DFT results

crystal; symmetry; theory; result; measured
AgTaCl7; P-1; r2SCAN+rVV10; ΔH_f -1.24 eV/atom; -
Mn3ReO6; Pc; DFT (r2SCAN); V/N 10.7 Å³/atom; -
rhenium dioxide; Fm3̄m; DFT (PBE); V/N 9.8 Å³/atom; ReO2 (Pbcn): volume = 10.41 Å³/atom (diffraction)
Li₂NiAlO₄; P1̄; r2SCAN+U; calculated E_g 0.75 eV; -
MgNiGe; Imma; DFT (r2SCAN); V/N 14.6 Å³/atom; MgNiGe (Pnma): volume = 15.25 Å³/atom (293 K, diffraction)
HfSCl; Pmmn; r2SCAN+rVV10; "ionisation energy of a free-standing layer 4.78 eV; ΔE_vac across an isolated layer 0.00 eV; calculated bandgap difference ΔE_g (isolated layer minus bulk crystal) 0.00 eV; net sheet magnetisation of a free-standing layer 0 μB per nm²; energy per unit area required to peel a layer from the bulk 17.8 meV/Å^2"; -
K₂AgRhF₆; Cc; DFT (r2SCAN); "theoretical density 4.24 g/cm3; E_hull (compound itself excluded from the hull) 17 meV per atom; E_coh per atom 3.75 eV/atom"; -
Li3Cu3V2O8; Pm; DD-r2SCANH with spin-orbit coupling; lowest direct band-to-band transition energy minus band gap in DD-r2SCANH 0.06 eV; -